SrP (space group P63/mmc), started as NiAs type
functional: WC
atomic volume: 28.7 Å^3/atom
experiment: SrP (P-62m): volume = 28.14 Å³/atom (diffraction)

GeC2As4 (space group Pn-3m)
functional: r2SCAN
atomic volume: 74.1 Å^3/atom

cubic Cs2LiLaI6 (space group Fm-3m, #225)
functional: PBEsol
atomic volume: 43.3 Å^3/atom

orthorhombic Ga2Sn4BiAs (space group Aem2, #39)
functional: HSE06
atomic volume: 31.5 Å^3/atom

orthorhombic Ta2TiBi (space group Cmcm, #63)
functional: PBEsol
atomic volume: 19.4 Å^3/atom

AlBNP (space group P3m1)
functional: PET-MAD-S 1.6 (machine-learned potential)
atomic volume: 11.4 Å^3/atom

monoclinic ordered HfS1.5Te0.5 (space group C2/m, #12)
functional: r²SCAN+D3(BJ)
atomic volume: 24.4 Å^3/atom

tetragonal AuAlTeSe (space group P4mm, #99), at p = 4 GPa
functional: r2SCAN
atomic volume: 21.3 Å^3/atom

Sc5NbRu8In2 (space group P2/m)
functional: MACE-MPA-0 (machine-learned potential)
atomic volume: 16.6 Å^3/atom

V4W (space group R-3m)
functional: r2SCAN
atomic volume: 13.8 Å^3/atom

tetragonal Ta2AuNiCu2In2 (space group P-4m2, #115)
functional: r2SCAN
atomic volume: 15.9 Å^3/atom

cubic BeCu3Te4 (space group P-43m, #215)
functional: PBEsol
atomic volume: 23.6 Å^3/atom

rhombohedral PdCuSn6 (space group R-3, #148)
functional: HSE12
atomic volume: 23.7 Å^3/atom

cubic Cs2SnF6 (cesium hexafluorostannate) (space group Fm-3m, #225)
functional: LDA
atomic volume: 18.8 Å^3/atom

Zr2Pt2Se5Te3 (space group P3m1), -1.2% biaxial strain in the (0001) plane
functional: rev-vdW-DF2
atomic volume: 24.5 Å^3/atom

monoclinic Ni2Ge2TeSe (space group P21, #4)
functional: r2SCAN
atomic volume: 17.5 Å^3/atom

orthorhombic ordered Ta0.6Nb0.4C (space group Immm, #71), (010) plane strained biaxially by +0.75%
functional: PBEsol
atomic volume: 11.1 Å^3/atom

rhombohedral V4TiC5 (space group R-3m, #166)
functional: HSE06
atomic volume: 8.9 Å^3/atom

1T-tantalum diselenide (space group P-3m1, #164)
functional: LDA
atomic volume: 20.3 Å^3/atom
experiment: TaSe2 (P63/mmc): volume = 21.75 Å³/atom (diffraction)

BeCu3O4 (space group P-43m)
functional: N12
atomic volume: 9.8 Å^3/atom

orthorhombic Nb2MoAs6 (space group C222, #21)
functional: PBEsol
atomic volume: 16.5 Å^3/atom

monoclinic La3AsS3 (space group P21/m, #11)
functional: r2SCAN
atomic volume: 29.2 Å^3/atom

trigonal Mn2FePdNi2 (space group P3m1, #156)
functional: PET-OMat-S (machine-learned potential)
atomic volume: 12.7 Å^3/atom

trigonal PtNi8CuSn2 (space group P3m1, #156)
functional: r²SCAN+rVV10
atomic volume: 12.3 Å^3/atom

Na2MnSiSe4 (space group P-4)
functional: PET-OMat-S (machine-learned potential)
atomic volume: 27.2 Å^3/atom

trigonal Sn2GeTe6 (space group P-3m1, #164)
functional: vdW-DF3-opt1
atomic volume: 29.7 Å^3/atom

monoclinic Hg3Zn3Se4Te2 (space group Cm, #8)
functional: Stillinger-Weber (force field)
atomic volume: 27.2 Å^3/atom

tetragonal Ba2PtO2F2 (space group I4/mmm, #139)
functional: r2SCAN
atomic volume: 17.4 Å^3/atom

FeSi-type ruthenium monosilicide (space group P213, #198)
functional: PBEsol
atomic volume: 12.9 Å^3/atom

monoclinic Ti2NbVO8 (space group P2/m, #10)
functional: r2SCAN
atomic volume: 10.8 Å^3/atom

monoclinic C6H8N2O2 (space group P21/c, #14)
functional: HSE06+D3(BJ)
atomic volume: 8.7 Å^3/atom
experiment: volume = 9.13 Å³/atom (100 K, diffraction)

orthorhombic TiRhCu (space group Cmcm, #63)
functional: r2SCAN
atomic volume: 13.7 Å^3/atom